* Ge5C in I-4m2: MACE-MPA-0 (machine-learned potential) mean atomic volume 18.8 Å³ per atom
* B4 MgS: PBEsol mean atomic volume 23.1 Å³ per atom; vs experiment: MgS (Fm-3m): volume = 17.61 Å³/atom (diffraction)
* ordered Sn0.25Si0.75O2 in No. 143, pressure: 1.5 GPa: MACE-MPA-0 (machine-learned potential) mean atomic volume 17.3 Å³ per atom
* Sc2YN3 in No. 12: SevenNet-0 (machine-learned potential) mean atomic volume 12.7 Å³ per atom